First-principles data

| formula | symmetry | system | theory | remark | result | measured |
|---|---|---|---|---|---|---|
| triclinic Cd$_{15}$Be$_8$RuO$_{24}$ | No. 1 | - | r2SCAN | - | largest site-resolved magnetic moment 2.30 μ_B; magnetic polarization J 0.00 T; magnetic energy difference ΔE = E$_{other}$ − E$_{FM}$ (lowest-energy other order) -3 meV per magnetic atom | - |
| monoclinic SbO(PO$_4$) | No. 15 | - | HSE06 | - | theoretical E$_g$ (direct) 4.90 eV; theoretical band gap with SOC 4.90 eV | - |
| Zn16InAl15O16N16 | Cm | no spin | r²SCANh | - | volume 11.1 Å³ per atom | - |
| rhombohedral GeAs$_2$Se$_4$ | No. 166 | - | Slack's formula on r²SCAN+rVV10's elastic constants | - | lattice thermal conductivity at 300 K from the Slack model 5.6 W m⁻¹ K⁻¹ | - |
| rhombohedral Zr$_3$N$_2$(01$\bar{1}$2) surface | No. 167 | slab: large | the study of adsorption in HSE06 (starting from r²SCAN's structures) | - | adsorption energy E$_{ads}$ of CO calculated with the HSE06 hybrid functional -2.182 eV | - |
| cryolite-type Na$_3$YF$_6$ | - | - | r²SCAN+rVV10 | - | bulk modulus B 44 GPa | - |
| tetragonal Ti$_8$N$_5$ | No. 115 | - | r²SCAN+rVV10 | - | enthalpy of formation -1.64 eV per atom | - |
| orthorhombic SrGa$_2$Te$_4$ | No. 66 | - | r2SCAN | - | Fröhlich coupling constant for electrons 0.63; E$_b$ of the large electron polaron 12.3 meV; effective mass of the large electron polaron 0.281 m₀; ε$_∞$ (polaron model input) 7.83; zero-frequency permittivity ε(0) used in polaron modelling 12.2; mean LO-phonon energy E$_{LO}$ 19 meV | - |
| verneite (Na$_2$Ca$_3$Al$_2$F$_{14}$) | - | - | r²SCAN+rVV10, with faces that a learned potential relaxed and DFT didn't | - | formation energy of a 5 nm nanoparticle from MLIP-relaxed slabs (no DFT relaxation) -3.855 eV per atom | - |
| melilite-type Eu$_2$MnSi$_2$O$_7$ | - | - | r2SCAN | - | net magnetization 0.75 μB/atom | saturation moment per atom 0.75 μB (powder, M(H) up to 9 T at 1.8 K) |
| monoclinic Rb$_2$KGdI$_6$ | No. 5 | - | r²SCAN+rVV10 | the magnetic order is undecided | largest site-resolved magnetic moment 7.00 μ_B; magnetic polarization J 0.17 T; magnetic energy difference ΔE = E$_{other}$ − E$_{FM}$ (lowest-energy other order) 0.0 meV per magnetic atom | - |
| rhombohedral Ti$_7$GeV$_{16}$O$_{56}$ | No. 148 | - | HSE06 | - | theoretical E$_{gap}$ 3.49 eV | - |
| ScPt5Si | P4/mmm | (111) surface | r2SCAN | - | work function Φ 4.93 eV | - |
| cubic Ta$_2$MoOs | No. 225 | - | r2SCAN | - | enthalpy of formation -0.45 eV per atom | - |
| stibnite-type Bi$_2$S$_3$ | - | - | an optimally tuned hybrid with spin-orbit coupling | - | theoretical E$_{gap}$ 1.41 eV | band gap 1.3 eV (orthorhombic) |
| orthorhombic Na$_2$CuTaSe$_4$ | No. 70 | - | r2SCAN | - | enthalpy of formation -0.93 eV per atom | - |